Calculated properties

Formula, Space group, System, Method, Remark, Result, measured
orthorhombic WO2, "Pbca, no. 61", -, PBEsol, -, mean atomic volume 11.0 Å³ per atom, WO2 (P21/c): volume 11.09 Å³/atom (diffraction)
cubic perovskite ScRh3B, -, -, PBEsol+DMFT, -, maximum dynamically screened moment of a d shell in the paramagnetic state 0.108 μ_B; largest unscreened (instantaneous) d-shell local moment 1.218 μ_B; quasiparticle mass enhancement factor m*/m_b 1.186, -
hexagonal MoTaS2Se2, "P-6m2, no. 187", "(0001) biaxial strain, ε = +0.8%", rVV10, -, density of electronic states g(E) within roughly 0.2 eV on either side of the Fermi level 0.478 states/eV per atom, -
tetragonal Ti2NiLi5, "I4/mmm, no. 139", -, MACE-MPA-0 (machine-learned potential), -, frequency of the lowest Γ-point optical mode (negative values denote imaginary frequencies) 65.20 cm⁻¹, -
GaAlSb2, Cm, -, MACE-MPA-0 (machine-learned potential), -, Debye characteristic temperature from elastic data 249.3 K, -
monoclinic HfZrMo4O16, "C2/m, no. 12", +2% uniaxial strain parallel to [100], r2SCAN, doubtful, hole effective mass (harmonic mean over directions) 2.529 m₀, -
orthorhombic Pt3Cu5, "Cmmm, no. 65", -, r2SCAN-L, -, mean atomic volume 13.4 Å³ per atom, -
triclinic TaWRh4Ni2, "P1, no. 1", -, r2SCAN, -, formation enthalpy -0.36 eV atom⁻¹, -
tetragonal MgCdSe2, "P-4m2, no. 115", -, PBEsol, -, CBM effective mass 0.13 m₀, -
Cu2NiSn, P4/mmm, -, optB88-vdW, -, mean atomic volume 14.1 Å³ per atom, Cu2NiSn (Fm-3m): volume 13.26 Å³/atom (diffraction)
monoclinic PbSnMgTe3, "C2/m, no. 12", "C2 chemical order, 57% hetero-pairs", r2SCAN, doubtful: a label or description may not fit the structure that was computed, strong-absorption onset (α = 10 μm⁻¹) 1.322 eV; reflectivity at 589 nm 51.71 %; refractive index at 589 nm 4.985; optical constant k at λ = 589 nm 2.340; refractive index at 193 nm 1.460; optical constant k at λ = 193 nm 1.936, -
Co2Ir3NiAl6, Pm, -, LDA, -, theoretical band gap E_g 0.00 eV, -
tetragonal Pb2MgSi2O7, "P-421m, no. 113", -, HSE06, doubtful: it includes the strain energy of another functional's geometry, formation enthalpy -2.38 eV atom⁻¹, -
La3Cu3Sb4, I-43d, -0.75% biaxial strain in the (110) plane, r2SCAN, -, median optical transition energy 2.420 eV; strain energy 1.425 meV atom⁻¹; ⟨σ_∥⟩ (tension positive) -1.168 GPa, -
rhombohedral CaPO3, "R-3, no. 148", -, PBEsol, -, frequency of the lowest Γ-point optical mode (negative values denote imaginary frequencies) -319.7 cm⁻¹; average electronic part of the relative permittivity 5.710; strong-absorption onset (α = 10 μm⁻¹) 2.563 eV; reflectivity at 589 nm 22.31 %; refractive index at 589 nm 2.790; optical constant k at λ = 589 nm 0.000, -
hexagonal ScNi3B2, "P6/mmm, no. 191", -, PBEsol, -, "ρ 6.586 g/cm3; average nearest-neighbor distance 2.186 angstrom; lattice parameter along the a axis 4.786 angstrom; unit-cell parameter c 3.084 angstrom; ⟨d_NN⟩ (Ni site, 4-fold coordination) 2.070 angstrom", -